Computed values

At the rSCAN level, CsKFe4As4 in Cmmm shows a net magnetization of 0.58 μB/atom.

At the PBE+D3(BJ) level, beta-TiCl3 shows a net magnetization of 0.04 μB/atom.

At the PBEsol level, WMoCo6 in P4/mmm shows a net magnetization of 0.13 μB/atom.

At the PBE level, Fe2HfSi2 in Pbcm ((100)-plane biaxial strain: -1.5%) shows a net magnetization of 0.22 μB/atom.

According to MS2, VTaO4 in Cmmm (at 20 GPa) has a net magnetization of 0.32 μB/atom.

At the PBE level, Ni3Au in Cmmm (keeping the Ni3Cu lattice) shows a net magnetization of 0.39 μB/atom. As measured, unstrained Ni0.75Au0.25 (alloy, Fm-3m) has a saturation moment per atom of 0.32 μB (quenched solid solution, from saturation magnetisation extrapolated to 0 K).

According to LDA, Pd3Mn in Pm-3m (keeping the Ni3Mn lattice) has a net magnetization of 0.92 μB/atom.

At the LDA level, TiCoCuNi in P4mm (on the lattice of TiCoCuAl) shows a net magnetization of 0.33 μB/atom.

According to LDA, V3P2Se3 in P-62m has a net magnetization of 0.26 μB/atom.

According to PBEsol, Fe2CoPd in P4/mmm ((001)-plane biaxial strain: -3.6%) has a net magnetization of 1.85 μB/atom.

At the rev-vdW-DF2 level, Cr2SeTe in P4mm shows a net magnetization of 0.16 μB/atom.

According to optB88-vdW, Co4InGe3 in R3 has a net magnetization of 0.13 μB/atom.

At the PBEsol+D3(BJ) level, LaCeO3 in P3m1 shows a net magnetization of 0.20 μB/atom.

According to PBE, EuNi2Ge2 in I4/mmm has a net magnetization of 1.38 μB/atom.

According to HSEsol, grattarolaite (Fe3PO7) ((0001) in-plane biaxial strain of -2.25%, no out-of-plane cell relaxation) (remark: not the ground state) has a net magnetization of 1.36 μB/atom.

According to PBE, Pb2NbTiO6 in P4/mmm (+1% [110] uniaxial strain) has a net magnetization of 0.01 μB/atom.

At the PBE+U level, Sr4Ni6TeO16 in Fmm2 shows a net magnetization of 0.00 μB/atom.

According to PBE, Cs2MoTlF6 in Fm-3m has a net magnetization of 0.30 μB/atom.

At the PBE level, CuFeP in P-62m (6 GPa) shows a net magnetization of 0.59 μB/atom.

At the PBEsol level, Fe3Co2Ni7 in Amm2 (+1% uniaxial strain along [001]) shows a net magnetization of 1.30 μB/atom.

According to PBEsol, CeScSi-type GdTiGe ((001)-plane biaxial strain: -2%) has a net magnetization of 2.78 μB/atom. As measured, unstrained GdTiGe (I4/mmm) has a saturation moment per atom of 2.333 μB (polycrystal, 10 K, saturation magnetisation).

According to PBE+U, Ag3Mn2FeO6 in P-3m1 has a net magnetization of 0.00 μB/atom.

According to PBEsol, Pb2CuTeO6 in I4/m has a net magnetization of 0.10 μB/atom.

According to PBE, TaMnFe4 in P-6m2 has a net magnetization of 1.66 μB/atom.